TaWSe3Te in P3m1, neutral V_Te, 24-atom cell; r2SCAN (remark: doubtful); DOS within ~0.4 eV of EF: 0.438 states/eV per atom
rock salt SnSe(001) slab in Fm-3m, 11.9 Å film; HSE06; ionization potential (IP): 4.17 eV [experimental value: SnSe (orthorhombic (GeS-type, Pnma)): ionisation energy 4.92 eV ((100) face, XPS secondary cut-off)]
LaSc7 in P-6m2; PBEsol; ΔEf: 0.04 eV atom⁻¹
SnPtS4 in C2/m; r2SCAN+rVV10; calculated minimum vertical band gap: 1.322 eV
B1 BaS, neutral V_Ba, 32-atom cell; MS2; total spin moment ms of the cell: 2 μ_B; largest single-site spin moment (m_max): 0.176 μ_B
La3Co4Sn13 in Pm-3n, neutral Sn vacancy (12-fold site), 40-atom cell, from the pure elements; LAK (remark: doubtful: it includes the strain energy of another functional's geometry); E_f: -1.15 eV
PtPdSi2 in P4mm, Al_Si (next to 4 Pd and 2 Pt), 1 in 16; r2SCAN; DOS within ~0.4 eV of EF: 0.172 states/eV per atom
VSe2, 2D form; PBEsol; DOS within ~0.4 eV of EF: 0.625 states/eV per atom
KCl in Immm, S substituting for Cl, under -1% of biaxial strain in the (110) plane, 1 in 16; PBE0; calculated largest energy gap near the Fermi level: 3.263 eV; calculated energy of the lowest unoccupied state relative to the highest occupied state: 2.830 eV; total spin moment ms of the cell: 1 μ_B; largest single-site spin moment (m_max): 0.512 μ_B [experimental value: undoped KCl (Fm-3m): band gap 8.4 eV (direct)]
GeBiScTe4, neutral Sc vacancy in a sheet, 28-atom cell; LDA (remark: doubtful: the cell, or its vacuum, may be too small for this result); total spin moment ms of the cell: 0.953 μ_B; largest single-site spin moment (m_max): 0.243 μ_B
ZrTiN2Cl2 in P2/m, 2D form, 1 layer; LDA+U; ionization potential (IP): 6.96 eV
CoAgAl4 in R-3m; SevenNet-l3i5 (machine-learned potential); ΔEf: -0.29 eV atom⁻¹
ThMn2Ge2 in I4/mmm, (100) surface, 6.0 Å film; PBEsol; surface formation energy: 2.01 J/m²
AlNbO4 in P21; HSE06; calculated minimum vertical band gap: 4.211 eV
GeCrTe3 in R-3, 2D form, 1 layer; LDA; net magnetization: 0.60 μB/atom
SrSn4 in Cmcm; PBEsol; cell length a: 4.736 angstrom; lattice parameter b: 17.00 angstrom; lattice parameter c: 6.917 angstrom; ρ: 6.710 g/cm3; nearest-neighbor distance averaged over all atoms: 3.173 angstrom; mean bond length at the Sr site for 13-fold coordination: 3.478 angstrom [experimental value: a = 4.618, b = 17.372, c = 7.06 Å (293 K, diffraction, on the paper's own axes)]
Ta3VO10 in Pm, N_O (site 2 of 10), 10% N; PBEsol0; calculated largest energy gap near the Fermi level: 2.055 eV; calculated energy of the lowest unoccupied state relative to the highest occupied state: 2.055 eV; total spin moment ms of the cell: 1 μ_B; largest single-site spin moment (m_max): 0.634 μ_B
AlN in Fm-3m, (001) surface, 6.1 Å film; PBE; surface formation energy: 1.33 J/m²
CoTiF6 in Fm-3m; PBEsol (remark: not the ground state); DOS within ~0.4 eV of EF: 0.483 states/eV per atom; spin polarisation of the electronic states near the Fermi level: -100 %; largest single-site spin moment (m_max): 2.580 μ_B
ZrSiO4(110) slab in I4_1/amd, 7.0 Å film; PBEsol; EA: 3.58 eV
AuCuSnBi in P3m1, (11-20) surface, 6.7 Å film; PBE; nearest-neighbor distance averaged over all atoms: 2.707 angstrom; height difference between the highest and lowest nuclei in the film: 4.706 angstrom; smallest interatomic separation: 2.642 angstrom
cubic YSn3; PET-MAD-S 1.6 (machine-learned potential); average volume per atom: 25.9 Å^3/atom
WGeSi in I4mm, V substituting for W, 20% V; PBEsol; cell length a: 3.243 angstrom; lattice parameter c: 8.005 angstrom; mean dopant–neighbour distance over the 10 closest atoms: 2.623 angstrom; relative variation of the volume per atom: -0.953 %
SnSi2 in P3m1; PBEsol; ΔEf: 0.15 eV atom⁻¹